Computed values

DFT (PBE) predicts that Zn2SrSi2 (Imm2, #44) has a unit cell dimension a of 4.268 Å, a b-axis length of 4.426 Å, a unit-cell edge length c of 10.37 Å, a theoretical density of 4.656 g/cc, an average nearest-neighbor distance of 2.672 Å and a minimum interatomic distance of 2.485 Å.
DFT (PBE) gives a substitutional Cl impurity at the F site (6-fold site) in AgCsF3 perovskite (I4/mcm, #140) (doped with 16.7% chlorine) a unit cell dimension a of 6.853 Å, a unit-cell edge length c of 9.159 Å, an average bond length at the dopant site (2 nearest neighbors) of 2.407 Å and a per-atom volume change ΔV/V_0 of 14.54 %.
DFT (PBEsol) gives AlGaIn2Sb4 (P3m1, #156) (biaxially strained by -2.4% in the ordered crystal's own (0001) plane) a unit cell dimension a of 4.356 Å and a unit-cell edge length c of 14.89 Å.
r2SCAN meta-GGA gives a substitutional Bi impurity at the Sn site in Sn3HfS8 (R-3m, #166) (1 of 6 replaced) a unit cell dimension a of 7.484 Å, a unit-cell edge length c of 18.06 Å, an average bond length at the dopant site (6 nearest neighbors) of 2.720 Å and a per-atom volume change ΔV/V_0 of 2.166 %.
DFT (PBEsol) predicts that Zr substituting for Na in NaGa4 (I4/mmm) (1 in 5) has a unit cell dimension a of 4.249 Å, a unit-cell edge length c of 11.05 Å, an average bond length at the dopant site (16 nearest neighbors) of 3.399 Å and a per-atom volume change ΔV/V_0 of 0.151 %.
DFT (PBE) predicts that a substitutional S impurity at the Cl site (next to 3 Ca and 3 Sr) in Ca2SrBaN2Cl2 (R3m, #160) (1 of 8 replaced) has a unit cell dimension a of 3.832 Å, a unit-cell edge length c of 42.02 Å, an average bond length at the dopant site (6 nearest neighbors) of 2.945 Å and a per-atom volume change ΔV/V_0 of -0.294 %.
DFT (PBEsol) predicts that Cd substituting for Al in delafossite CuAlO2 (R-3m) (1 in 7) has a unit cell dimension a of 2.927 Å, a unit-cell edge length c of 16.92 Å, an average bond length at the dopant site (6 nearest neighbors) of 2.210 Å and a per-atom volume change ΔV/V_0 of 5.336 %.
DFT (PBE) predicts that NaIn (Pm-3m) has a unit cell dimension a of 3.793 Å, a theoretical density of 4.194 g/cc, an average nearest-neighbor distance of 3.285 Å and a minimum interatomic distance of 3.285 Å. When NaIn (B32, Fd-3m) is measured, the density is 4.7 g/cm³.
DFT (PBEsol) gives rocksalt NaI a unit cell dimension a of 6.405 Å, a theoretical density of 3.789 g/cc, an average nearest-neighbor distance of 3.202 Å and a minimum interatomic distance of 3.202 Å. When it is measured, a = 6.46 Å (rock-salt (B1), 298 K) and the density is 3.67 g/cm³ (undoped).
PBE+D3(BJ) gives Zr2HfSe6 (R-3, #148) a unit cell dimension a of 6.459 Å, a unit-cell edge length c of 18.16 Å, a theoretical density of 6.339 g/cc, an average nearest-neighbor distance of 2.670 Å and an average spacing between adjacent layers of 6.053 Å.
DFT (PBEsol) gives Pd a unit cell dimension a of 3.880 Å, a theoretical density of 12.10 g/cc, an average nearest-neighbor distance of 2.744 Å and a Pd–neighbour distance averaged over the 12 closest atoms of 2.744 Å. Experiment gives Pd (Fm-3m) a = 3.891 Å (fcc) and a density of 12 g/cm³ (at STP).
DFT (PBEsol) predicts that ReW4 (R-3m, #166) has a unit cell dimension a of 4.441 Å, a unit-cell edge length c of 13.59 Å, a theoretical density of 19.78 g/cc, an average nearest-neighbor distance of 2.711 Å and a minimum interatomic distance of 2.705 Å.
DFT-LDA gives KCl (Pm-3m) a unit cell dimension a of 3.626 Å.
DFT (PBEsol) predicts that a substitutional Cd impurity at the Ga site (site 3 of 5) in AlGa5P6 (P3m1, #156) (1 of 15 replaced) has a unit cell dimension a of 3.842 Å, a unit-cell edge length c of 19.09 Å, an average bond length at the dopant site (4 nearest neighbors) of 2.500 Å and a per-atom volume change ΔV/V_0 of 1.012 %.
DFT (PBE) gives Cd substituting for In (3-fold site) in In2NAs (R3m) (under -2% of biaxial strain in the (0001) plane (on the ordered crystal's own axes), 25% Cd) a unit cell dimension a of 3.847 Å, a unit-cell edge length c of 20.67 Å, an average bond length at the dopant site (3 nearest neighbors) of 2.288 Å and a per-atom volume change ΔV/V_0 of 1.982 %.
DFT (PBEsol) predicts that a substitutional Sb impurity at the vanadium site in rutile VO2 (1 of 8 replaced) has a unit cell dimension a of 4.556 Å, a unit-cell edge length c of 2.880 Å, an average bond length at the dopant site (6 nearest neighbors) of 1.994 Å and a per-atom volume change ΔV/V_0 of 3.517 %.
DFT (PBEsol) gives Ti2ZnCdO6 (R3, #146) a unit cell dimension a of 5.164 Å and a unit-cell edge length c of 14.26 Å.
DFT-LDA predicts that antifluorite Na2Te has a unit cell dimension a of 7.111 Å, a theoretical density of 3.207 g/cc, an average nearest-neighbor distance of 3.079 Å and a minimum interatomic distance of 3.079 Å. Experiment gives it a = 7.329 Å (antifluorite) and a density of 2.9 g/cm³.
DFT (PBEsol) gives a substitutional Ru impurity at the Fe site (next to 4 Co and 8 Ni) in Ni3Co3Fe2 (P4mm, #99) (doped with 12.5% ruthenium) a unit cell dimension a of 3.496 Å, a unit-cell edge length c of 6.976 Å, an average bond length at the dopant site (12 nearest neighbors) of 2.487 Å and a per-atom volume change ΔV/V_0 of 0.790 %.
DFT-LDA predicts that a substitutional Al impurity at the Zn site (site 2 of 3) in Zn3CdO4 (P3m1, #156) (doped with 16.7% aluminum) has a unit cell dimension a of 3.208 Å, a unit-cell edge length c of 11.16 Å, an average bond length at the dopant site (4 nearest neighbors) of 1.854 Å and a per-atom volume change ΔV/V_0 of 0.348 %.
DFT (PBE) predicts that a substitutional Se impurity at the As site (1-fold site) in Hg4RbAs3 (P4/mmm, #123) (doped with 8.33% selenium) has a unit cell dimension a of 5.345 Å, a unit-cell edge length c of 8.040 Å, an avg. dopant–NN distance of 2.439 Å and a per-atom volume change ΔV/V_0 of 3.727 %.
DFT (PBEsol) gives Nb3ZrC4 (R-3m, #166) a unit cell dimension a of 3.182 Å and a unit-cell edge length c of 31.20 Å.
DFT (PBE) gives a substitutional P impurity at the O site (next to 2 Al and 1 Sn) in SnAl2Ga2O8 (C2/m, #12) (doped with 12.5% phosphorus) a unit cell dimension a of 11.81 Å, a b-axis length of 3.053 Å, a unit-cell edge length c of 9.879 Å, an average bond length at the dopant site (3 nearest neighbors) of 2.622 Å and a per-atom volume change ΔV/V_0 of 10.46 %.
DFT (PBE) gives Al3CuPt (P-3m1, #164) a unit cell dimension a of 4.241 Å and a unit-cell edge length c of 10.14 Å.
DFT (PBE) gives Si substituting for Al (site 2 of 3) in WAl5 (P6322) (1 in 30) a unit cell dimension a of 4.905 Å, a unit-cell edge length c of 8.863 Å, an average bond length at the dopant site (12 nearest neighbors) of 2.774 Å and a per-atom volume change ΔV/V_0 of -0.499 %.
DFT (PBEsol) predicts that a substitutional In impurity at the Zn site in ZnCd2Te3 (P3m1, #156) (1 of 4 replaced) has a unit cell dimension a of 4.546 Å, a unit-cell edge length c of 11.06 Å, an average bond length at the dopant site (4 nearest neighbors) of 2.917 Å and a per-atom volume change ΔV/V_0 of 3.128 %.
DFT (PBEsol) gives a substitutional Hf impurity at the Ta site in TaTiZrN3 (P3m1, #156) (1 of 4 replaced) a unit cell dimension a of 3.104 Å, a unit-cell edge length c of 7.611 Å, an average bond length at the dopant site (6 nearest neighbors) of 2.198 Å and a per-atom volume change ΔV/V_0 of 0.826 %.
DFT (PBEsol) gives FeLiP (P4/nmm, #129) a unit cell dimension a of 3.648 Å, a unit-cell edge length c of 5.824 Å, a theoretical density of 4.016 g/cc, an average nearest-neighbor distance of 2.327 Å and a minimum interatomic distance of 2.189 Å. In experiments on it, a = 3.692, c = 6.031 Å (powder X-ray diffraction).
DFT (PBE) predicts that a substitutional Si impurity at the As site (next to 1 Al and 3 Ga) in AlGa3As4 (Amm2, #38) (doped with 12.5% silicon) has a unit cell dimension a of 4.068 Å, a b-axis length of 8.142 Å, a unit-cell edge length c of 11.51 Å, an average bond length at the dopant site (4 nearest neighbors) of 2.434 Å and a per-atom volume change ΔV/V_0 of -0.259 %.
DFT (PBE) gives LiBr (I4/mmm) (under +2% of biaxial strain in the (001) plane) a unit cell dimension a of 3.973 Å and a unit-cell edge length c of 5.429 Å.
PBE+D3(BJ) predicts that SnZrHfSe6 (Cm, #8) has a unit cell dimension a of 13.89 Å, a b-axis length of 3.757 Å, a unit-cell edge length c of 8.895 Å, a theoretical density of 6.360 g/cc, an average nearest-neighbor distance of 2.662 Å and a β (conventional cell) of 104.1 degrees.
r2SCAN meta-GGA gives vacancy-ordered double perovskite WRb2Cl6 (Fm-3m, #225) a unit cell dimension a of 9.971 Å. In the lab, it shows a = 10 Å (K2PtCl6 type, X-ray powder diffraction).